formula, space group, system, measured, theory, result
Re2TiS4Se2, "P3m1, #156", external pressure of 1 GPa, -, r2SCAN+D3(BJ), unit-cell parameter a 3.322 angstrom; unit cell dimension c 18.40 angstrom; calculated density 6.670 g/cm^3; mean distance to the closest neighbouring atom 2.434 angstrom; shortest Se nearest-neighbour distance 2.518 angstrom; first-shell Se bond distance (max.) 2.523 angstrom
VLiCs2I6, "P-3m1, #164", -, -, r²SCAN, unit-cell parameter a 8.188 angstrom; unit cell dimension c 6.924 angstrom; calculated density 4.482 g/cm^3; mean distance to the closest neighbouring atom 3.070 angstrom; shortest Cs nearest-neighbour distance 4.095 angstrom; first-shell Cs bond distance (max.) 4.387 angstrom
Si5Ge6C, Pm, -, -, r²SCAN, unit-cell parameter a 6.603 angstrom; lattice parameter b 3.822 angstrom; unit cell dimension c 9.339 angstrom; calculated density 4.144 g/cm^3; mean distance to the closest neighbouring atom 2.242 angstrom; conventional unit cell angle β 90.15 °
RuIr, P-3m1, -2% biaxial strain in the (0001) plane, -, r²SCAN, unit-cell parameter a 2.669 angstrom; unit cell dimension c 8.798 angstrom; calculated density 17.95 g/cm^3; mean distance to the closest neighbouring atom 2.638 angstrom; shortest Ir nearest-neighbour distance 2.669 angstrom; first-shell Ir bond distance (max.) 2.774 angstrom
Bi2ScSeS3Cl, "Cm, #8", (001)-plane biaxial strain: +0.75%, -, HSE06, unit-cell parameter a 12.78 angstrom; lattice parameter b 3.862 angstrom; unit cell dimension c 9.616 angstrom; calculated density 5.455 g/cm^3; mean distance to the closest neighbouring atom 2.691 angstrom; shortest Cl nearest-neighbour distance 3.150 angstrom
TiNb4, I4/m, at 6 GPa, -, r²SCAN, unit-cell parameter a 7.256 angstrom; unit cell dimension c 3.264 angstrom; calculated density 8.107 g/cm^3; mean distance to the closest neighbouring atom 2.778 angstrom; shortest Ti nearest-neighbour distance 2.850 angstrom; first-shell Ti bond distance (max.) 3.264 angstrom
Ni2Mo5, "C2/m, #12", external pressure of 9 GPa, -, r²SCAN, unit-cell parameter a 12.25 angstrom; lattice parameter b 2.578 angstrom; unit cell dimension c 6.659 angstrom; calculated density 10.24 g/cm^3; mean distance to the closest neighbouring atom 2.563 angstrom; shortest Mo nearest-neighbour distance 2.559 angstrom
Sn2In2Ag3, "I4mm, #107", (001)-plane biaxial strain: -1%, -, GGA-PBEsol, unit-cell parameter a 3.328 angstrom; unit cell dimension c 27.08 angstrom; calculated density 8.754 g/cm^3; mean distance to the closest neighbouring atom 2.971 angstrom; shortest Ag nearest-neighbour distance 2.820 angstrom; first-shell Ag bond distance (max.) 3.723 angstrom
InCd2LiSe4, "I-42m, #121", (001)-plane biaxial strain: -1.5%, -, HSE06, unit-cell parameter a 5.988 angstrom; unit cell dimension c 12.22 angstrom; calculated density 5.021 g/cm^3; mean distance to the closest neighbouring atom 2.578 angstrom; shortest Li nearest-neighbour distance 2.546 angstrom; first-shell Li bond distance (max.) 2.546 angstrom
D022 Pd3V, "I4/mmm, #139", -, "a = 3.847, c = 7.753 Å (D022)", GGA-PBEsol, unit-cell parameter a 3.814 angstrom; unit cell dimension c 7.703 angstrom; calculated density 10.97 g/cm^3; mean distance to the closest neighbouring atom 2.697 angstrom
AlInS3, "R3c, #161", (0001)-plane biaxial strain: +1%, -, GGA-PBEsol, unit-cell parameter a 6.360 angstrom; unit cell dimension c 16.69 angstrom; calculated density 4.056 g/cm^3; mean distance to the closest neighbouring atom 2.433 angstrom; shortest Al nearest-neighbour distance 2.406 angstrom; first-shell Al bond distance (max.) 2.490 angstrom
Al3Hf4, "P6/mmm, #191", (0001)-plane biaxial strain: +4.5%, "unstrained Al3Hf4 (P6/mmm): a = 5.334, c = 5.429 Å (powder), density = 9.844 g/cm³ (X-ray)", r²SCAN, unit-cell parameter a 5.565 angstrom; unit cell dimension c 5.284 angstrom; calculated density 9.315 g/cm^3; mean distance to the closest neighbouring atom 2.806 angstrom; shortest Hf nearest-neighbour distance 2.555 angstrom; first-shell Hf bond distance (max.) 3.457 angstrom